{"formula": "AlH3", "sg": "R-3c", "case": "+2% uniaxial strain along [0001]", "xc": "DFT-r2SCAN", "lowest optical phonon at the zone centre (negative if imaginary) [cm⁻¹]": 319.5}
{"formula": "trigonal CdHgSSe", "sg": "P3m1", "case": "-1.6% uniaxial strain along [0001]", "xc": "PBEsol+D3", "lowest optical phonon at the zone centre (negative if imaginary) [cm⁻¹]": 27.89}
{"formula": "Ag3CuCl4", "sg": "R-3m", "xc": "PET-OMAD-S (machine-learned potential)", "lowest optical phonon at the zone centre (negative if imaginary) [cm⁻¹]": 24.97}
{"formula": "double perovskite Ba2YNbO6", "case": "+5.4% shear strain between [110] and [001]", "xc": "PET-OMAD-S (machine-learned potential)", "lowest optical phonon at the zone centre (negative if imaginary) [cm⁻¹]": 47.16}
{"formula": "MnNi2O3", "sg": "P-3m1", "xc": "CHGNet 0.3.0 (machine-learned potential)", "lowest optical phonon at the zone centre (negative if imaginary) [cm⁻¹]": 99.90}
{"formula": "Heusler TiFe2Sn", "sg": "Fm-3m", "case": "-0.8% biaxial strain in the (001) plane", "xc": "PET-OMat-S (machine-learned potential)", "lowest optical phonon at the zone centre (negative if imaginary) [cm⁻¹]": 223.3}
{"formula": "CGe4Si7", "sg": "Cm", "xc": "SevenNet-0 (machine-learned potential)", "lowest optical phonon at the zone centre (negative if imaginary) [cm⁻¹]": 59.20}
{"formula": "hexagonal NbP", "sg": "P-6m2", "case": "on the lattice of MoP", "xc": "SevenNet-0 (machine-learned potential)", "lowest optical phonon at the zone centre (negative if imaginary) [cm⁻¹]": 337.2}
{"formula": "2H-WSe2", "case": "+2% biaxial strain in the (0001) plane", "xc": "GFN1-xTB (tight binding)", "lowest optical phonon at the zone centre (negative if imaginary) [cm⁻¹]": 21.22}
{"formula": "V2MoRu", "sg": "Fm-3m", "case": "at 1.5 GPa", "xc": "DFT-PBEsol", "lowest optical phonon at the zone centre (negative if imaginary) [cm⁻¹]": 204.1}
{"formula": "w-BN", "sg": "P6_3mc", "case": "+0.8% biaxial strain in the (11-20) plane", "xc": "DFT-PBEsol", "lowest optical phonon at the zone centre (negative if imaginary) [cm⁻¹]": 466.3, "mean electronic relative permittivity": 4.661, "long-wavelength refractive index (mean over directions)": 2.159, "experiment": "unstrained BN (F-43m): electronic permittivity 4.5; unstrained BN (zincblende, F-43m): refractive index 2.117 (nominally at 540-590 nm)"}
{"formula": "rocksalt NaH", "case": "-1% biaxial strain in the (001) plane", "xc": "DFT-PBEsol", "lowest optical phonon at the zone centre (negative if imaginary) [cm⁻¹]": 494.3, "mean electronic relative permittivity": 3.262, "long-wavelength refractive index (mean over directions)": 1.806, "birefringence (extraordinary less ordinary index)": 0.009, "experiment": "unstrained NaH (B1, Fm-3m): refractive index 1.47 (at 589 nm)"}
{"formula": "monoclinic ordered Al0.5In0.5N", "sg": "Cm", "case": "+0.75% biaxial strain in the (001) plane", "xc": "DFT-PBEsol", "lowest optical phonon at the zone centre (negative if imaginary) [cm⁻¹]": 94.09}
{"formula": "trigonal K3Cl2Br", "sg": "P-3m1", "xc": "DFT-PBEsol", "lowest optical phonon at the zone centre (negative if imaginary) [cm⁻¹]": 90.83}
{"formula": "rhombohedral BaSrZr2O6", "sg": "R3m", "xc": "MACE-MPA-0 (machine-learned potential)", "lowest optical phonon at the zone centre (negative if imaginary) [cm⁻¹]": -134.5}
{"formula": "θ-Al2O3", "sg": "C2/m", "case": "+1.12% shear strain between [001] and [010]", "xc": "MACE-MPA-0 (machine-learned potential)", "lowest optical phonon at the zone centre (negative if imaginary) [cm⁻¹]": 185.6}